[PBEsol] LuAlO3 (I4/mcm): volume per atom = 10 A^3/atom
[r2SCAN] tetragonal Ruddlesden-Popper Sr3Hf2O7 (I4/mmm), at 6 GPa: volume per atom = 14 A^3/atom
[PBEsol] CrBr3, sheet: net spin moment = 0.8 μB/atom
[PBE+D3(BJ)] SnCuO2 (P4mm, tetragonal) (remark: doubtful: it relaxed to a cell whose proportions differ from the given one's by over 8%): DOS within ~0.2 eV of EF = 0.440 states/eV per atom, mean Fermi speed = 3.328 10⁵ m/s
[PBEsol] orthorhombic Co2P, -2.25% uniaxial strain along [001]: volume per atom = 10 A^3/atom [experiment: unstrained Co2P (Pnma): volume = 10.92 Å³/atom (diffraction)]
[PET-OMAD-S (machine-learned potential)] defect chalcopyrite ZnIn2Se4: volume per atom = 26 A^3/atom [experiment: volume = 26.60 Å³/atom (diffraction)]
[LAK] ordered Ge1.5Si1.5N4 (P-6, hexagonal), +1.6% biaxial strain in the (0001) plane: average electron effective mass = 0.35 m₀
[LDA] ZnBi (Pbca), +1.6% biaxial strain in the (001) plane, other dimensions held: calculated band gap = 0.0 eV
[BLYP] wilkmanite (Ni3Se4) (C2/m): DOS within ~0.2 eV of EF = 0.693 states/eV per atom
[PBE+D3(BJ)] ordered In0.5Ga0.5S (P-6m2, hexagonal): lowest Γ-point phonon frequency excluding acoustic modes (imaginary reported as negative) = 27.25 cm-1
[rev-vdW-DF2] SiCO4 (Cmmm, orthorhombic): average electron effective mass = 0.44 m₀
[PW91] TaSnSe4, 2D sheet, +3% uniaxial strain along a shortest lattice vector: DOS within ~0.2 eV of EF = 0.448 states/eV per atom
[HSE06@PBE] GeSi2N4 (R3m, rhombohedral): calculated Eg (direct) = 3.795 eV
[r²SCAN+rVV10] MgSnS2 (P4/nmm, tetragonal): length of lattice vector a = 4.903 Å, c-axis lattice parameter = 8.638 Å, ρ_calc = 3.313 g/cm3, ⟨dNN⟩ = 2.582 Å, minimum first-shell coordination distance d_min of Mg = 2.453 Å, d_max from Mg to its first coordination shell = 2.453 Å
[r2SCAN] hexagonal WO3 (P6/mmm, hexagonal): volume per atom = 15 A^3/atom [experiment: volume = 14.99 Å³/atom (diffraction)]
[HSE06@PBE] Ba2SnO4 (I4/mmm, tetragonal): calculated band gap = 4.0 eV